DFT results

Task: estimate the PBEsol result for La₇YCo₃ (P3, #143).
Answer: lattice parameter along the a axis 7.679 Å and c lattice constant 6.340 Å

Task: estimate the r2SCAN result for P substituting for N (site 2 of 8) in InAl7N8 (Pm) (1 in 16).
Answer: lattice parameter along the a axis 5.537 Å, lattice constant b 3.199 Å, c lattice constant 10.38 Å, avg. dopant–NN distance (4 neighbors) 2.224 Å and volumetric strain based on volume per atom 4.501 %

Q: What does r2SCAN give for Mn₃Si (Fm3̄m, #225)?
A: The lattice parameter along the a axis is 5.648 Å.
In the lab, it shows a = 5.715 Å (diffraction).

Q: What does r2SCAN give for Cd2Zn2STe3 (Pm)?
A: The lattice parameter along the a axis is 7.142 Å, the lattice constant b is 4.350 Å and the c lattice constant is 7.536 Å.